Computed values

HSE06 hybrid DFT predicts that IrNi3Ge2Si2 [Amm2] has a calculated VBM–CBM gap of 0.00 eV. HSE06 hybrid DFT predicts that BaMgZn2 [R3m] (-1% uniaxial deformation along [0001]) has a calculated VBM–CBM gap of 0.00 eV. Experimentally, unstrained MgTa2O6 (P42/mnm) has a band gap of 4.28 eV (absorption edge in optical transmission). HSE06 hybrid DFT gives MgTa2O6 [C2/m] (on the lattice of MgV2O6) a calculated VBM–CBM gap of 5.86 eV. HSE03 predicts that V2Pt3 [Cmcm] has a calculated VBM–CBM gap of 0.00 eV. DFT-LDA predicts that BaGe2Te3 [P-3m1] has a calculated VBM–CBM gap of 0.87 eV. HSE06 hybrid DFT gives Ce2N2Cl5 [Cmmm] (pressure: 4 GPa) a calculated VBM–CBM gap of 0.00 eV. DFT-LDA gives VRh3 [Pm-3m] (+0.8% biaxial strain in the (111) plane) a calculated VBM–CBM gap of 0.00 eV. r2SCAN meta-GGA gives InGa2AlP2N2 [P2] (-1% uniaxial strain along [010]) a calculated VBM–CBM gap of 0.00 eV.